Calculated properties

Calculations on 3R-AgInO2 (-3.6% biaxial strain in the (10-10) plane) with HSE06+D4 yield a theoretical VBM–CBM gap of 1.77 eV. Experimentally, unstrained AgInO2 (3-layer polytype, R-3m) has a band gap of 2.05 eV (powder, diffuse reflectance).
Calculations on Li2NbO6P in R3 (on the lattice of Li2NbSbO6) with PBE0@PBE yield a theoretical VBM–CBM gap of 4.84 eV.
Calculations on a sheet of MoReTe4 with PBEsol yield an average DOS within approximately ±0.2 eV of the Fermi level of 0.363 states/eV per atom.
Calculations on CuAu-I ordered InGaAs2 in P-4m2 with PBEsol+D3(BJ) yield an average volume per atom of 24.7 Å^3/atom.
Calculations on N3NbTaZr in Imm2 with r2SCAN yield a theoretical VBM–CBM gap of 0.00 eV.
With PET-MAD-S 1.6 (machine-learned potential), we obtain for FH2Y in P4/mmm (at 1.5 GPa) an average volume per atom of 19.0 Å^3/atom.
With PBE, we obtain for CdHgSTe in P3m1 (+0.5% uniaxial strain along [0001]) a lowest optical phonon frequency at Γ (imaginary shown as negative) of 23.59 cm-1.
With LDA, we obtain for Ni3Ge2 in P-6m2 a theoretical VBM–CBM gap of 0.00 eV.
With LDA, we obtain for HfS4Sn in P-3m1 (at 2 GPa) an effective mass of electrons of 0.40 mₑ.
With Stillinger-Weber (force field), we obtain for CdSSeZn in P3m1 (+2.4% uniaxial strain along [0001]) a lowest optical phonon frequency at Γ (imaginary shown as negative) of 92.91 cm-1.
Calculations on CuHg3 in I4/mmm with MACE-MPA-0 (machine-learned potential) yield an E_f of 0.26 eV per atom.
With LAK, we obtain for rock-salt NbC in Fm-3m an average DOS within approximately ±0.2 eV of the Fermi level of 0.358 states/eV per atom and an average vF of 8.414 10⁵ m/s.
With PET-MAD-S 1.6 (machine-learned potential), we obtain for W3MoO12 in Pmm2 (remark: without LO-TO splitting) a highest Γ-point phonon frequency of 1017 cm-1.
Calculations on antifluorite K2O with PBE yield an effective mass of electrons of 0.39 mₑ.
Calculations on Al2LuO6Sc in I-42m with SCAN yield a theoretical smallest valence-to-conduction band gap at the same k-point of 3.458 eV.
Calculations on Fe2Ni in P-3m1 (+2% biaxial strain in the (0001) plane) with PBE (remark: doubtful) yield a ΔE vs. the undeformed cell of 8.298 meV/atom.
With PBEsol, we obtain for AlCu6Ge in Pmm2 a distance from Cu to its farthest first-shell neighbor of 2.623 angstrom.
With PBE, we obtain for CoFeMnPd in Amm2 (+1.5% biaxial strain in the (001) plane) an average volume per atom of 13.5 Å^3/atom.
Calculations on B2GaN7Sc4 in Cm with PBE yield a density of 3.747 g/cm3, an average nearest-neighbor distance of 1.818 angstrom, an a of 14.33 angstrom, a lattice parameter b of 2.953 angstrom, a cell parameter along the c axis of 8.415 angstrom and a conventional unit-cell parameter β of 113.2 degrees.
With HSE06@PBE, we obtain for a sheet of Ga4SeS3 (+1.6% uniaxial strain in its plane, at right angles to a shortest lattice vector) (remark: doubtful) an ionization potential (IP) of 6.58 eV.
With r2SCAN, we obtain for a freestanding sheet of S4VZr a magnetic moment of 0.17 μ_B/atom.
Calculations on A15 IrTi3 with PBE yield an average DOS within approximately ±0.2 eV of the Fermi level of 1.396 states/eV per atom.
With PBE+D3, we obtain for AsIn2N in P3m1 an average DOS within approximately ±0.2 eV of the Fermi level of 0.204 states/eV per atom.
With PBE, we obtain for AlGa2N4Sc in P3m1 (+1.2% biaxial strain in the (0001) plane) a theoretical VBM–CBM gap of 2.27 eV.